Computed values

- CaLa₂O₄ (#227): hybrid DFT (HSE06) calculated smallest direct band-gap energy E_g,dir 5.35 eV, calculated E_g (with SOC) 5.24 eV
- KCeNbO₅ (#15): hybrid DFT (HSE06) calculated smallest direct band-gap energy E_g,dir 4.01 eV, calculated E_g (with SOC) 3.88 eV, calculated minimum direct band gap with spin-orbit coupling 3.90 eV
- Ba₈Cr₃N₈ (#12): DFT (r2SCAN) calculated smallest direct band-gap energy E_g,dir 0.31 eV
- C₃₈H₃₈O₂ (#2): hybrid DFT (HSE06) calculated smallest direct band-gap energy E_g,dir 1.98 eV, calculated E_g (with SOC) 1.94 eV
- AcCoAsO6 (C2): hybrid DFT (HSE06) calculated smallest direct band-gap energy E_g,dir 3.04 eV, calculated E_g (with SOC) 3.03 eV
- BaZrO3 (R-3): hybrid DFT (HSE06) calculated smallest direct band-gap energy E_g,dir 5.97 eV, calculated E_g (with SOC) 5.88 eV; vs measured: BaZrO3 (cubic perovskite, Pm-3m): smallest direct gap = 5.3 eV (Γ-Γ), band gap = 5.3 eV
- K₅NaBr₆ (#12): hybrid DFT (HSE06) calculated smallest direct band-gap energy E_g,dir 5.59 eV, calculated E_g (with SOC) 5.42 eV, calculated minimum direct band gap with spin-orbit coupling 5.42 eV
- LaPd₂H₃ (#9): hybrid DFT (HSE06) calculated smallest direct band-gap energy E_g,dir 1.54 eV, calculated E_g (with SOC) 1.42 eV
- Ca₂CuPo₄O₁₀Cl₂ (#2): r2SCAN+U calculated smallest direct band-gap energy E_g,dir 2.48 eV, calculated E_g (with SOC) 2.38 eV
- Pb₃MnBr₆Cl₂ (#12): r2SCAN+U+rVV10 calculated smallest direct band-gap energy E_g,dir 3.34 eV, calculated E_g (with SOC) 2.56 eV
- AuAsO2 (C2): hybrid DFT (HSE06) calculated smallest direct band-gap energy E_g,dir 2.33 eV, calculated E_g (with SOC) 2.17 eV, calculated minimum direct band gap with spin-orbit coupling 2.17 eV
- orthorhombic Sr₂Si: hybrid DFT (HSE06) calculated smallest direct band-gap energy E_g,dir 0.81 eV, calculated E_g (with SOC) 0.82 eV
- PbGa₂O₄ (#40): GW (G0W0@r2SCAN) calculated smallest direct band-gap energy E_g,dir 5.60 eV, QP renormalization factor Z_VBM 0.78, spectral weight of the quasiparticle peak at the CBM 0.83, calculated E_g (with SOC) 5.40 eV, calculated minimum direct band gap with spin-orbit coupling 5.43 eV
- K₂PrBiS₄ (#10): hybrid DFT (HSE06) (remark: 4f levels left out) calculated smallest direct band-gap energy E_g,dir 2.92 eV
- Ag₂Sn₃I₈ (#12): r2SCAN+rVV10 calculated smallest direct band-gap energy E_g,dir 2.12 eV, calculated E_g (with SOC) 1.92 eV
- Cs₂YInI₆ (#225): hybrid DFT (HSE06) calculated smallest direct band-gap energy E_g,dir 2.94 eV, calculated E_g (with SOC) 2.86 eV, calculated minimum direct band gap with spin-orbit coupling 2.86 eV
- Li3DyEr2Te6 (C2/m): hybrid DFT (HSE06) (remark: 4f levels left out) calculated smallest direct band-gap energy E_g,dir 2.25 eV, calculated E_g (with SOC) 1.26 eV, calculated minimum direct band gap with spin-orbit coupling 2.13 eV
- CaAgSb (#189): hybrid DFT (HSE06) calculated smallest direct band-gap energy E_g,dir 0.09 eV, calculated E_g (with SOC) 0.00 eV
- BaHCl₃ (#14): hybrid DFT (HSE06) calculated smallest direct band-gap energy E_g,dir 6.84 eV, calculated E_g (with SOC) 6.84 eV
- Tl₅BiSe₄ (#12): hybrid DFT (HSE06) calculated smallest direct band-gap energy E_g,dir 0.96 eV, calculated E_g (with SOC) 0.43 eV, calculated minimum direct band gap with spin-orbit coupling 0.68 eV
- Rb₃TbHo₂O₆ (#12): hybrid DFT (HSE06) (remark: 4f levels left out) calculated smallest direct band-gap energy E_g,dir 5.18 eV
- Sr3ZnPtO6 (R-3c): hybrid DFT (HSE06) calculated smallest direct band-gap energy E_g,dir 4.49 eV, calculated E_g (with SOC) 4.28 eV, calculated minimum direct band gap with spin-orbit coupling 4.34 eV
- Na4BeP2 (R-3m): DFT (r2SCAN) calculated smallest direct band-gap energy E_g,dir 1.61 eV
- Tl₂Cr₂SnS₆ (#162): hybrid DFT (HSE06) calculated smallest direct band-gap energy E_g,dir 1.60 eV, calculated E_g (with SOC) 1.23 eV
- K2Eu(CO3)2 (R-3m): DFT (r2SCAN) calculated smallest direct band-gap energy E_g,dir 0.35 eV
- K₅TlMo₄O₁₆ (#10): DFT (r2SCAN) calculated smallest direct band-gap energy E_g,dir 2.77 eV, calculated E_g (with SOC) 2.78 eV
- MgZnSnF₆ (#149): GW (G0W0@r2SCAN) calculated smallest direct band-gap energy E_g,dir 7.10 eV, QP renormalization factor Z_VBM 0.81, spectral weight of the quasiparticle peak at the CBM 0.85, calculated E_g (with SOC) 6.76 eV, calculated minimum direct band gap with spin-orbit coupling 7.07 eV
- LiNiAsO4 (Pnma): hybrid DFT (HSE06) calculated smallest direct band-gap energy E_g,dir 4.96 eV
- SrGeAs2 (I-42d): hybrid DFT (HSE06) calculated smallest direct band-gap energy E_g,dir 1.08 eV, calculated E_g (with SOC) 0.68 eV
- LiRa2ReO6 (Fm-3m): hybrid DFT (HSE06) calculated smallest direct band-gap energy E_g,dir 3.34 eV, calculated E_g (with SOC) 3.30 eV, calculated minimum direct band gap with spin-orbit coupling 3.32 eV
- C₁₃H₁₇BrN₂O (#4): hybrid DFT (HSE06) calculated smallest direct band-gap energy E_g,dir 4.79 eV, calculated E_g (with SOC) 4.74 eV
- 4H-PbI2 (P63mc): hybrid DFT (HSE06) calculated smallest direct band-gap energy E_g,dir 2.94 eV, calculated E_g (with SOC) 2.05 eV, calculated minimum direct band gap with spin-orbit coupling 2.05 eV; vs measured: PbI2 (P63mc): band gap = 2.44 eV (nanostructure, 27 nm, band-edge photoluminescence peak wavelength)